r²SCAN predicts that Sn5SeTe4 (I4/mmm) has a volume per atom of 31.3 Å³/atom.

GW (G₀W₀@PBEsol) gives tantalum(V) oxide (No. 65) a calculated direct gap E_g,dir of 4.170 eV. When Ta2O5 (Amm2) is measured, the band gap is 4.0 eV (powder, diffuse reflectance).